With r²SCAN, we obtain for Cs2RbWBr6 (Fm-3m) (remark: without LO-TO splitting) a top optical phonon of 206 cm⁻¹. Calculations on HfNbN2 (Pmma) with MS-B86bl yield an energy of formation of -1.30 eV per atom. Calculations on full-Heusler Co2FeGe (uniaxial [110] strain of +2.4%, laterally clamped) with DFT-LDA yield a density of states within about 0.2 eV of the Fermi level of 1.445 states/eV per atom, a mean Fermi velocity of 1.851 10⁵ m/s, a spin polarisation near the Fermi level of -70.51 %, a largest spin moment on one atom of 2.588 μB, an energy relative to the unstrained cell of 6.092 meV/atom and a uniaxial stress, positive in tension of 7.747 GPa. With DFT-LDA, we obtain for HfTi2AlB (P4/mmm) a lowest optical phonon at the zone centre (negative if imaginary) of 158.4 cm⁻¹. With GFN1-xTB (tight binding), we obtain for niobium sulfide (Nb2S) (No. 129) (remark: doubtful: it relaxed to a cell whose proportions differ from the given one's by over 8%; without LO-TO splitting) a top optical phonon of 242 cm⁻¹. Calculations on rock-salt GaAs with HSE yield a computed band gap of 0.00 eV. When GaAs (phase not stated) is measured, the band gap is 1.4 eV (cesiated surface). With DFT-LDA, we obtain for Rb2SiSe3 (No. 2) a mean electron mass of 0.83 electron masses. Calculations on the Hf-Ti-Ag compound HfTiAg2 (No. 99) with GGA-PBEsol yield an elastic Debye temperature of 300.0 K. With DFT-LDA, we obtain for RbCl2F (P4/mmm) (+1% uniaxial strain along [100]) a lowest optical phonon at the zone centre (negative if imaginary) of 47.14 cm⁻¹. With WC, we obtain for TiMo2Al (Ama2) (remark: doubtful: it includes the strain energy of another functional's geometry) an energy of formation of -0.26 eV per atom. With PET-OMat-S (machine-learned potential), we obtain for ceria (CeO2) ((001) plane strained biaxially by -2.4%) a volume of 13.1 Å³ per atom. Measurements on unstrained CeO2 (Fm-3m) find a volume of 13.19 Å³/atom (295 K, diffraction). With GGA-PBEsol, we obtain for zinc gallium oxide (ZnGa2O4) (No. 63) (same cell size and shape as ZnAl2O4) a computed band gap of 2.50 eV. With r²SCAN, we obtain for Al4Sb3As (No. 166) (at a pressure of 4.5 GPa) a volume of 20.9 Å³ per atom. With HSE06+D3(BJ), we obtain for F (No. 87) (at a pressure of 2 GPa) a computed smallest direct gap of 6.712 eV. Calculations on indium copper gallium oxide (InCu2Ga3O6) (No. 12) with HSE yield an energy of formation of -1.34 eV per atom. With r²SCAN, we obtain for the Co-Pt-Ni compound CoPt4Ni (No. 123) a bulk modulus of 244 GPa. Calculations on MnBaSO (No. 11) with r²SCAN yield a volume of 20.2 Å³ per atom. With r²SCAN, we obtain for francium lead fluoride (FrPbF3) (No. 161) an energy of formation of -2.68 eV per atom. With r²SCAN, we obtain for Fe2LiIO6 (No. 146) an energy of formation of -1.25 eV per atom. Calculations on MgCN2 (No. 166) ((0001) plane strained biaxially by +2.25%) with GLLB-SC yield a computed smallest direct gap of 7.152 eV. With GGA-PBEsol, we obtain for antifluorite Li2O (under +4.5% shear between [001] and [110]) an energy relative to the unstrained cell of 2.964 meV/atom and a shear stress of 2.631 GPa. With GGA-PBEsol, we obtain for Au4K2Rb2SeS3 (No. 44) a mean electron mass of 0.40 electron masses. Calculations on BaCaS2 (R-3m) (+0.8% biaxial strain in the (0001) plane) with HSE yield a computed band gap of 3.06 eV. With MACE-MPA-0 (machine-learned potential), we obtain for the V-Pt-Ga compound VPtGa (No. 189) an elastic constant C44 of 56.00 GPa, a Poisson's ratio (Hill average) of 0.330, a longitudinal speed of sound in a polycrystal of 4.296 km/s, a transverse speed of sound in a polycrystal of 2.164 km/s and an elastic Debye temperature of 294.7 K.